Simulation summary

formula & symmetry & case & method & remark & highest optical phonon frequency at Γ [cm^-1] & measured \\
\hline
BAl3N4 & P3m1 & - & DFT-PBE & without LO-TO splitting & 1085 & - \\
CSiO4 & F-43m & - & DFT (LDA) & without LO-TO splitting & 1318 & - \\
LaAs2FeO6 & R3m & - & PET-OMat-S (machine-learned potential) & without LO-TO splitting & 741 & - \\
NiTi2 & Fm-3m & - & RPBE & without LO-TO splitting & 246 & - \\
In3PAs2 & Imm2 & - & DFT-PBEsol & without LO-TO splitting & 305 & - \\
spinel zinc thiochromite & Fd-3m & -1.5% uniaxial strain along [001], other dimensions held & PET-OMat-S (machine-learned potential) & without LO-TO splitting & 377 & - \\
CaZn3O4 & Amm2 & - & DFT-PBEsol & without LO-TO splitting & 585 & - \\
Fe3Ni3Se8 & C2/m & - & MACE-MPA-0 (machine-learned potential) & without LO-TO splitting & 190 & - \\
magnesia & Fm-3m & +1.5% biaxial strain in the (111) plane & DFT-r2SCAN & without LO-TO splitting & 375 & unstrained MgO (rocksalt, Fm-3m): highest zone-centre phonon 396 cm⁻¹ (single crystal, 300 K, infrared spectroscopic ellipsometry) \\
Ga4TeSe2S & P3m1 & - & SevenNet-l3i5+D3(BJ) (machine-learned potential) & without LO-TO splitting & 285 & - \\
2H-gallium antimonide & - & - & PW91 & without LO-TO splitting & 214 & GaSb (F-43m): highest zone-centre phonon 226 cm⁻¹ (by Raman scattering, on a bulk sample) \\
SrGeSe3 & R32 & - & MACE-MPA-0 (machine-learned potential) & without LO-TO splitting & 200 & - \\
CoAu3 & Pm-3m & - & DFT-PBEsol & not the ground state; without LO-TO splitting & 170 & - \\
Au2In & P63/mmc & - & PET-OMat-S (machine-learned potential) & without LO-TO splitting & 134 & - \\
SnPb2Se2Te & P-3m1 & - & SevenNet-l3i5 (machine-learned potential) & without LO-TO splitting & 148 & - \\
LiBi & P4/mmm & +2.4% uniaxial strain along [100], other dimensions held & DFT-PBEsol & without LO-TO splitting & 259 & - \\
MgHfTa2O8 & P2 & - & MACE-MPA-0 (machine-learned potential) & without LO-TO splitting & 819 & - \\
alpha-magnesium metal & - & +1% biaxial strain in the (0001) plane & DFT-PBE & without LO-TO splitting & 257 & unstrained Mg (hcp, P63/mmc): highest zone-centre phonon 7.23 THz (290 K, Γ3+ mode, from force-constant fit to measured phonon data) \\
Pb3HfTiO7 & I4mm & - & MACE-MPA-0 (machine-learned potential) & without LO-TO splitting & 660 & - \\
Li3Mg2Bi2 & C2/m & - & PET-MAD-S 1.6 (machine-learned potential) & without LO-TO splitting & 415 & - \\
B1 potassium fluoride & - & - & DFT-PBE & without LO-TO splitting & 166 & highest zone-centre phonon 185.8 cm⁻¹ \\
PbHgSSe & Pmm2 & - & PET-OMat-S (machine-learned potential) & without LO-TO splitting & 239 & - \\
calcite-type AlBO3 & R-3c & - & DFT-PBE & without LO-TO splitting & 1223 & - \\
TiNbRu2 & P4/mmm & - & PET-OMat-S (machine-learned potential) & without LO-TO splitting & 290 & - \\
GaS & R-3m & -1% uniaxial strain along [1-100] & PBE+D3(BJ) & without LO-TO splitting & 371 & GaS (3R rhombohedral R-3m): highest zone-centre phonon 362 cm⁻¹ (film, Raman) \\
SnS & - & sheet & DFT-PBE & without LO-TO splitting & 291 & - \\
NaCl-type cadmium selenide & - & - & MACE-MPA-0 (machine-learned potential) & without LO-TO splitting & 76 & CdSe (wurtzite, P63mc): zone-centre TO phonon 170 cm⁻¹ (E1) \\
NaBiF2Br2 & P4mm & +1% biaxial strain in the (001) plane & SevenNet-l3i5 (machine-learned potential) & without LO-TO splitting & 258 & - \\
SrMg & Pm-3m & at 2 GPa & PET-MAD-S 1.6 (machine-learned potential) & without LO-TO splitting & 190 & - \\
rubidium bromide & Pm-3m & -2% biaxial strain in the (001) plane & DFT (LDA) & without LO-TO splitting & 97 & RbBr (Fm-3m): highest zone-centre phonon 88 cm⁻¹ (film, far-infrared transmission) \\
LiScZr2O6 & C2/m & - & MACE-MPA-0 (machine-learned potential) & without LO-TO splitting & 734 & - \\
SrPbZr2O6 & Amm2 & - & MACE-MPA-0+D3(BJ) (machine-learned potential) & without LO-TO splitting & 742 & - \\